Formula, Symmetry, System, experiment, Functional, Remark, Result
SnGeO2, -, sheet, -, GGA-PBEsol, doubtful, electron affinity 3.26 eV
O₉Pb₃SnTi₂, P4mm, -2.4% biaxial strain in the (001) plane, -, r2SCAN meta-GGA, -, "mean in-plane stress, positive in tension -0.925 GPa"
Co2PdNi, Cmmm, -, -, MACE-MPA-0 (machine-learned potential), -, volume 12.2 Å³/atom
NaSmS2, P4/mmm, -, -, GGA-PBE, -, formation energy -1.57 eV/atom
Ni₃PdSi₄, Pm, "+2.4% uniaxial strain along [001], other dimensions held", -, SevenNet-l3i5 (machine-learned potential), -, "energy relative to the unstrained cell 4.290 meV/atom; uniaxial stress, positive in tension 4.362 GPa"
4H hexagonal Ag, -, -, volume = 18.04 Å³/atom (diffraction), GFN1-xTB (tight binding), -, volume 18.9 Å³/atom
BeZn2S2Te, Imm2, -, -, GGA-PBE, -, hole mass (harmonic mean over directions) 0.468 m_e
Cr₂PPt, C2, -, -, GGA-PBE, -, lattice constant a 13.48 Å; lattice constant b 4.548 Å; lattice constant c 9.455 Å; β of the conventional cell 133.6 °
GeIrPtSi, Pm, +3.6% biaxial strain in the (001) plane, -, PW91, -, density of states within about 0.2 eV of the Fermi level 0.194 states/eV per atom
InAlN2, R-3m, -, -, PET-OMAD-S (machine-learned potential), -, shear modulus (Hill average) 131.9 GPa; Young's modulus (Hill average) 324.3 GPa; elastic constant C11 410.7 GPa; elastic constant C12 148.4 GPa; elastic constant C13 59.83 GPa; elastic constant C33 441.6 GPa
C54-Si₂Ti, -, +2.4% biaxial strain in the (001) plane, -, GGA-PBEsol, -, "density of states within about 0.2 eV of the Fermi level 0.362 states/eV per atom; energy relative to the unstrained cell 15.96 meV/atom; mean in-plane stress, positive in tension 7.514 GPa"
Sc2Ge2Te5, P-3m1, -, -, HSE06 hybrid DFT, -, calculated band gap 1.03 eV